Simulation summary

Crystal & Symmetry & Case & Method & Remark & Result & experiment \\
\hline
GaAl$_2$BAs$_4$ & #8 & - & GFN1-xTB (tight binding) & - & atomic volume 19.9 Å³ per atom & - \\
GeSi3O8 & Immm & - & PW91 & - & calculated direct band gap 3.937 eV & - \\
PbGe$_5$ & #12 & +3% uniaxial strain parallel to [100] & PBE & - & longest Ge bond length in the first coordination shell 2.726 angstrom; mean strain normal to the load axis -0.761 % & - \\
Cs$_2$ReCl$_6$ & #225 & - & HSE03 & - & magnetization M 0.33 μB/atom & - \\
PbCaTiSnO6 & F-43m & - & PBEsol & doubtful & hole eff. mass (directional harmonic avg.) 1.310 m_0 & - \\
K3Cl2Br & P-6m2 & P-6m2 order with 25% unlike pairs & LDA & - & calculated band gap E$_g$ 4.07 eV & - \\
RuNiGe4 & R-3m & - & MACE-MPA-0 (machine-learned potential) & - & atomic volume 16.6 Å³ per atom & - \\
Mo2RhNiAl4 & R-3m & at 12 GPa & PBEsol & - & DOS near E$_F$ (about ±0.2 eV) 1.058 states/eV per atom & - \\
IrAgCuAl$_9$ & #99 & +2.25% (001) biaxial strain & PBEsol & - & atomic volume 15.5 Å³ per atom & - \\
In$_3$Al$_3$N$_4$P$_2$ & #156 & at 6 GPa & PBE & - & atomic volume 15.5 Å³ per atom & - \\
In$_2$GaAlO$_6$ & #146 & - & GW (G₀W₀@PBEsol) & - & calculated band gap E$_g$ 3.80 eV & - \\
wurtzite SiGe & #186 & +2.4% (10-10) biaxial strain & PW91 & - & calculated direct band gap 0.296 eV & - \\
Fe4Ni & R-3m & at 4.5 GPa & PBE & - & volumetric strain -8.793 % & - \\
Zn$_4$Se$_3$S & #221 & - & optB88-vdW & - & atomic volume 19.0 Å³ per atom & - \\
WSiAs & P4/nmm & on the lattice of TaSiAs & PET-OMAD-S (machine-learned potential) & without LO-TO splitting & highest-frequency Γ mode without LO–TO splitting 444 cm^-1 & - \\
NaCl-type BaSe & - & +3.6% uniaxial strain parallel to [111] & AM05 & without LO-TO splitting & highest-frequency Γ mode without LO–TO splitting 99 cm^-1 & unstrained BaSe (Fm-3m): highest zone-centre phonon 100 cm⁻¹ (infrared reflection TO mode) \\